| Formula | Space group | System | Functional | Remark | Result | observed |
|---|---|---|---|---|---|---|
| VRb2Cl3F | Immm | - | DFT-LDA | not the ground state | largest spin moment on one atom 3.054 μB | - |
| rhombohedral FeLaO3 | - | under uniaxial strain of -1% in the [0001] direction | HSE12 | - | largest spin moment on one atom 4.236 μB | unstrained FeLaO3 (orthorhombic perovskite, Pnma): ordered moment 3.9 μB (for Fe) |
| Fe5HfS6 | P-31m | - | hybrid DFT (HSE06) | not the ground state | largest spin moment on one atom 3.071 μB | - |
| MnSbO2I | P2_1/m | - | PBEsol+SOC | not the ground state | largest spin moment on one atom 4.355 μB; largest orbital moment on one atom, in size 0.012 μB | - |
| InGaAlVAs4 | Pm | - | B1WC | - | largest spin moment on one atom 1.971 μB | - |
| CuSiO3 | Pmma | under uniaxial strain of -1.5% in the [010] direction | PBEsol+SOC | not the ground state | largest spin moment on one atom 0.633 μB; largest orbital moment on one atom, in size 0.063 μB | - |
| perovskite ScGdO3 | - | under uniaxial strain of -2% in the [001] direction | BEEF-vdW | - | largest spin moment on one atom 6.759 μB | - |
| MnTe | Cmc2_1 | under uniaxial strain of +2.4% in the [100] direction | LMBJ | - | largest spin moment on one atom 4.072 μB | unstrained MnTe (NiAs type, P63/mmc): ordered moment 5 μB (for Mn) |
| SnMnCa | P4/nmm | - | PBEsol+SOC | - | largest spin moment on one atom 3.680 μB; largest orbital moment on one atom, in size 0.033 μB | - |
| MnCaSi2O6 | R-3 | under uniaxial strain of -1% in the [11-20] direction | DFT (PBEsol) | - | largest spin moment on one atom 4.307 μB; energy relative to the unstrained cell 0.374 meV/atom; uniaxial stress, positive in tension -0.952 GPa | - |
| PtMnF6 | R-3 | - | DFT-LDA | - | largest spin moment on one atom 4.281 μB | - |
| ZnAuNd2Si2 | P-6m2 | P = 2 GPa | hybrid DFT (HSE06) | doubtful: the run may have ended in a false, metastable or unconverged electronic or spin state | largest spin moment on one atom 3.538 μB | - |
| VLa2MgO6 | R-3 | - | M06-SX | - | largest spin moment on one atom 0.977 μB | - |
| ordered Cu2FeSi0.5Ge0.5S4 | Pm | - | hybrid DFT (HSE06) | - | largest spin moment on one atom 3.534 μB | - |
| MnF3 | R-3c | at the lattice parameters of CoF3 | DFT-LDA | - | largest spin moment on one atom 3.869 μB | unstrained MnF3 (monoclinic, C2/c): ordered moment 4 μB (for Mn, neutron diffraction) |
| VFeF6 | Fm-3m | at the lattice parameters of FeNbF6 | DFT (PBEsol) | - | largest spin moment on one atom 3.797 μB | - |
| VMoTe4 | P-6m2 | uniaxially strained by -4.5% along [1-100], zero transverse strain | rVV10 | - | largest spin moment on one atom 0.973 μB; energy relative to the unstrained cell 18.24 meV/atom; uniaxial stress, positive in tension -4.950 GPa | - |
| SnNiF6 | R-3 | under uniaxial strain of -3% in the [0001] direction | r2SCAN+SOC | - | largest spin moment on one atom 1.789 μB; largest orbital moment on one atom, in size 0.090 μB | - |
| defect chalcopyrite Ga2MnS4 | - | -3% (001) biaxial strain | MGGAC | - | largest spin moment on one atom 4.437 μB | - |
| FeInBr6 | P-1 | - | PBEsol+U | - | largest spin moment on one atom 3.977 μB | - |
| Mn3Mg3Se4Te2 | P3m1 | - | HISS | not the ground state | largest spin moment on one atom 4.638 μB | - |
| MnAgCuSiTe4 | I-4 | - | hybrid DFT (HSE06) | - | largest spin moment on one atom 4.655 μB | - |
| RhCdF6 | R-3 | - | SCAN+rVV10 | - | largest spin moment on one atom 0.725 μB | - |
| 2H-VS2 | P6_3/mmc | - | hybrid DFT (HSE06) | - | largest spin moment on one atom 1.087 μB | - |
| MnCu2SiSe4 | I-42m | ε_biax = +1.6% in the (001) plane, all other strains zero | DFT (r2SCAN) | - | largest spin moment on one atom 4.469 μB; energy relative to the unstrained cell 5.093 meV/atom; mean in-plane stress, positive in tension 2.274 GPa | - |
| V3Ba2O9 | P2_1 | - | HSEsol | - | largest spin moment on one atom 0.771 μB | - |
| NiCuBa2O4 | C2/m | ε_biax = -3% in the (001) plane, all other strains zero | optB88-vdW | - | largest spin moment on one atom 0.444 μB | - |
| Pt2PdMnO6 | Cmmm | - | HISS | not the ground state | largest spin moment on one atom 4.518 μB; energy of mixing from MnPt3O6 and MnPd3O6 in the Cmmm structure -80.22 meV/atom | - |
| NiPdF6 | R-3 | - | r2SCAN+rVV10 | - | largest spin moment on one atom 1.702 μB | - |
| SnNiO3 | R-3 | under uniaxial strain of -2.25% in the [11-20] direction | B3LYP | - | largest spin moment on one atom 1.725 μB; energy relative to the unstrained cell 4.022 meV/atom; uniaxial stress, positive in tension -4.964 GPa | - |
| Mn3Al | Fm-3m | - | hybrid DFT (HSE06) | not the ground state; doubtful | largest spin moment on one atom 3.787 μB | - |
| defect chalcopyrite Ga2MnSe4 | - | - | B3LYP | - | largest spin moment on one atom 4.522 μB | ordered moment 4.8 μB (for Mn, neutron powder diffraction at 4.2 and 3 K) |